Compound; Space group; Method; Remark; Theoretical band gap [eV]; measured
ZnAl2Se4 (zinc aluminum selenide); #82; HSE06; -; 3.28; band gap 3.52 eV (13 K, optical energy gap)
LiTaOF4; C2; r2SCAN+rVV10; -; 5.15; -
Zr2Pd2In; P4/mbm; r2SCAN; -; 0.00; -
AgSn2SbSe4; #166; HSEsol; -; 0.00; -
Ti3NbSb2; #71; PBE; -; 0.00; -
SmMgTl; #189; r2SCAN; 4f levels left out; 0.00; -
Sr2BeF6; P-3m1; HSE06; -; 10.25; -
CsAg2NbO4; I-42m; HSE06; -; 2.87; -
SiPH6Br; Cm; HSE06; -; 5.86; -
MnF4 (manganese tetrafluoride); #109; r2SCAN+U; -; 2.31; -
KBaGaTe5; #79; HSE06; -; 1.02; -
RhSb3; Im-3; HSE06; -; 0.13; -
Cs2NaTaS4; #11; HSE06; -; 3.80; -
MoCoP; #62; r2SCAN; -; 0.00; -
Li4I3Br; #121; HSE06; -; 5.36; -
BaCu2P4; #139; PBE; -; 0.00; -